With HSE, we obtain for a neutral Pd antisite on the Al site (11-fold site) in trigonal Al6Ge2Pd (#157) (27-atom supercell, elemental reference states) (remark: doubtful: it includes the strain energy of another functional's geometry) a formation energy of -1.54 eV.
With GGA-PBEsol, we obtain for monoclinic AlCuHg2SeTe3 (#7) an energy of mixing from CuHg2AlTe4 and CuHg2AlSe4 in the Pmn21 structure of 11.45 meV/atom.
With GGA-PBEsol, we obtain for tetragonal LaMgPd2Zn (#119) a lowest optical phonon at the zone centre (negative if imaginary) of 86.29 cm⁻¹.
Calculations on a (0001)-oriented trigonal Co2Fe7 surface (#164) (t_film = 21.8 Å) with r²SCAN yield a surface energy of 3.08 J/m2.
Calculations on F on the O site (next to 2 Ir and 1 Ru) in orthorhombic IrO4Ru (#65) (1-in-16 replacement) with r²SCAN yield a lattice constant a of 6.394 Å, a lattice constant b of 6.337 Å, a lattice constant c of 3.145 Å, a mean distance from the doped site to its 3 nearest neighbours of 2.081 Å and a change in volume per atom of 1.131 %.
With r2SCAN+SOC, we obtain for monoclinic La2Lu2SSeTe2 (#10) a calculated band gap of 0.00 eV.
Calculations on the (010) surface of CsVO3 (Pbcm) (12.1 Å film) with PET-OMat-S+D3(BJ) (machine-learned potential) yield a surface energy of 0.25 J/m2.
Calculations on the (100) facet of orthorhombic potassium difluoroiodate (KIO2F2) (#29) (t_film = 8.3 Å) with GGA-PBEsol yield an electron affinity of 2.49 eV.
Calculations on W on the Ti site (next to 4 Ru and 4 Ti) in cubic RuTi3 (#225) (1-in-24 replacement) with r²SCAN yield a lattice constant a of 6.307 Å, a mean distance from the doped site to its 8 nearest neighbours of 2.708 Å and a change in volume per atom of -0.306 %.
Calculations on monoclinic magnesium heptaboride (MgB7) (#12) with HSE yield a calculated widest gap near the Fermi level of 2.169 eV and a calculated gap between filled and empty levels of 2.169 eV. Measurements on MgB7 (Imma) find a band gap of 1.9 eV (single crystal, UV-vis spectroscopy).
Calculations on a neutral Pd-site vacancy (site 1 of 5) in tetragonal AgPd14Sc (#123) (32 atoms/cell) with r²SCAN yield a density of states within about 0.4 eV of the Fermi level of 1.086 states/eV per atom.
With evGW0@r2SCAN, we obtain for a two-dimensional structure of orthorhombic ClCr2ISe2 (#25) (1 ML) a calculated band gap of 2.26 eV.
With PET-OMat-S (machine-learned potential), we obtain for orthorhombic Mo3Nb2Si10 (#69) a lowest optical phonon at the zone centre (negative if imaginary) of 106.8 cm⁻¹.
With rVV10, we obtain for a sheet of ThSe2Cl2 (C2/m) (3 layers) (remark: doubtful) a hole mass (harmonic mean over directions) of 2.030 m_e.
Calculations on tetragonal Ga2O4SSb2Se (#107) with GAM yield an electron effective mass of 0.40 m_e.
With GGA-PBEsol, we obtain for the (001) surface of Au2GeBi2 (P-1) (9.0 Å film) a surface energy of 0.61 J/m2.